First-principles data

ClCs, (110)-oriented film, about 8 Å thick
functional: PBE
IP: 5.40 eV

3R-MoS2 in No. 160, 2D slab, 2 layers
functional: r2SCAN
remark: doubtful
IP: 5.60 eV
experiment: MoS2 (2H monolayer, P63/mmc): ionisation energy 6.02 eV (monolayer, UPS)

monoclinic Mo2S5Se3W2 in No. 8, 2D slab, 2 layers
functional: HSE06@PBE
remark: doubtful
IP: 5.18 eV

tetragonal ordered Mg0.5Zn0.5O(110) in No. 123, 8.5 Å film
functional: PBEsol+D3(BJ)
IP: 4.40 eV

O2Ti-II(001), 9.8 Å film
functional: PBEsol+U
IP: 6.94 eV
experiment: O2Ti (P42/mnm): ionisation energy 7.57 eV (single crystal, (001) face, UPS work function plus XPS valence-band edge)

orthorhombic PtSnTe4(110) in No. 74, 11.4 Å film
functional: PBEsol
IP: 4.86 eV

hexagonal S2Zr in No. 194, 2D slab, 2 layers
functional: vdW-DF
IP: 6.68 eV
experiment: S2Zr (P-3m1): ionisation energy 6.9 eV (single crystal, (001) face, photoemission threshold)

trigonal ordered In0.5Ga0.5Sb(11-20) in No. 156, 6.7 Å film
functional: r2SCAN+rVV10
IP: 5.11 eV

rhombohedral ordered AlP0.5As0.5(11-20) in No. 160, 5.9 Å film
functional: PBE0@PBE
IP: 6.24 eV

In4Ga2Se3S3, sheet
functional: PBEsol
remark: doubtful
IP: 6.07 eV

triclinic S4Se2Sn3 in No. 2, 2D slab, 2 layers
functional: HSE06@PBE
IP: 6.99 eV

InSbSe3, 2D slab
functional: r2SCAN+D3(BJ)
remark: doubtful
IP: 6.05 eV

trigonal SSeSn in No. 156, 2D slab, 2 layers
functional: LDA
IP: 6.44 eV

rhombohedral CdCl2 in No. 166, 2D slab, 1 layer
functional: rVV10
IP: 8.09 eV

orthorhombic ordered Ge0.5Si0.5O2(110) in No. 20, 15.2 Å film
functional: vdW-DF-cx
IP: 8.35 eV

rhombohedral Pb4SnTe5(11-20) in No. 166, 4.5 Å film
functional: HSE06
IP: 5.02 eV

hexagonal Na3Sb(0001), 14.3 Å film
functional: PBE
IP: 2.84 eV
experiment: Na3Sb (P63/mmc): ionisation energy 3.1 eV (film, effective photoemission threshold of photocathode)

YTlBr4 in Cmmm, (010) surface, 15.7 Å film
functional: HSE06@PBE
IP: 6.99 eV

strontiofluorite (F2Sr), (110) slab, 10.2 Å film
functional: PBE
IP: 6.43 eV
experiment: F2Sr (Fm-3m): ionisation energy 10.96 eV (printed as work function, Fermi energy plus half the gap)

monoclinic ordered Ga0.75Al0.25As(010) in No. 8, 4.0 Å film
functional: PBE
IP: 5.48 eV

orthorhombic AgCl3Li2(010) in No. 71, 13.1 Å film
functional: HSE06
IP: 6.65 eV

monoclinic Bi3SbTe6 in No. 8, 2D slab, 2 layers
functional: PBE0@PBE
remark: doubtful
IP: 5.54 eV

In5P3As2 in R3m, (11-20) surface, 8.4 Å film
functional: PBEsol
IP: 5.09 eV

hexagonal S2W in No. 194, 2D slab, 3 layers
functional: LDA
IP: 5.24 eV
experiment: S2W (R3m): ionisation energy 5.74 eV (film, 1 layer)